We ran rev-vdW-DF2 on Ca$_2$AsI (R$\bar{3}$m, No. 166) and found that its volume is 30.3 Å³ per atom. In experiments on it, the volume is 31.10 Å³/atom (diffraction).

When V$_5$Pt (C2/m, No. 12) is calculated with r2SCAN, the volume is 13.4 Å³ per atom.

We ran HSE06+D3 on LiCaBi (Pnma, No. 62) and found that its volume is 23.8 Å³ per atom.

When Si$_3$AsP$_2$Cl$_3$ (P31m, No. 157) is calculated with r2SCAN+rVV10, the volume is 23.2 Å³ per atom.